Computed values

Task: estimate the r²SCAN result for trigonal CuZnS₂ (space group P3m1).
Answer: volume 18 Å³/atom

Task: estimate the SG4 result for cubic BaCuZn₃ (space group Pm3̄m).
Answer: volume 21 Å³/atom

Q: What does r²SCAN give for delafossite LuAgO₂?
A: The volume is 16 Å³/atom.

Q: What does PBEsol give for tetragonal Ta₂WGe₂ (space group P4/mbm) (ε_biax = +1.5% in the (001) plane)?
A: The volume is 16 Å³/atom.

Q: What does PET-OMat-S (machine-learned potential) give for ilmenite-type zinc metatitanate (uniaxially strained by +1% along [0001])?
A: The volume is 11 Å³/atom.

Q: What does PBEsol give for ZrCr2Ge2 (space group I4/mmm) (at 7.5 GPa)?
A: The volume is 15 Å³/atom.

Q: What does PET-OMat-S (machine-learned potential) give for CdCu7O8 (space group P3m1)?
A: The volume is 12 Å³/atom.

Q: What does HISS give for orthorhombic Ta₆MoW₄Ru (space group Imm2)?
A: The volume is 16 Å³/atom.

Q: What does HISS+SOC give for tetragonal Sr₂Cu₂BiSb (space group P4̄m2)?
A: The volume is 27 Å³/atom.

Q: What does HSE06+D3(BJ) give for orthorhombic CrIrTe (space group Cmcm) (at p = 4 GPa)?
A: The volume is 18 Å³/atom.

Task: estimate the LDA result for Fe-langasite Sr₃Fe₃Si₂NbO₁₄ (parallel spins) (remark: doubtful: the cell isn't fully relaxed).
Answer: volume 13 Å³/atom

Task: estimate the PBEsol result for rhombohedral Nb₃WSe₆ (space group R3) (remark: doubtful: it relaxed to a cell whose proportions differ from the given one's by over 8%).
Answer: volume 20 Å³/atom

Task: estimate the PBEsol result for Fe3Ni (space group P63/mmc) (at 8 GPa).
Answer: volume 10 Å³/atom

Task: estimate the SevenNet-0 (machine-learned potential) result for rhombohedral RbNa₂Au₃BiP (space group R3m) (remark: doubtful: it relaxed to a cell whose proportions differ from the given one's by over 8%).
Answer: volume 28 Å³/atom

Task: estimate the PET-OMAD-S+D3(BJ) (machine-learned potential) result for C30H36Br2N2O4 (space group P-1).
Answer: volume 9 Å³/atom
In the lab, it shows a volume of 9.52 Å³/atom (153 K, diffraction).

Q: What does r2SCAN+rVV10 give for monoclinic C₂₈H₂₂O₂S₄ (space group P2₁/c) (at p = 2 GPa)?
A: The volume is 9 Å³/atom.
Measurements on C28H22O2S4 (P21/c) at ambient pressure find a volume of 10.96 Å³/atom (173 K, diffraction).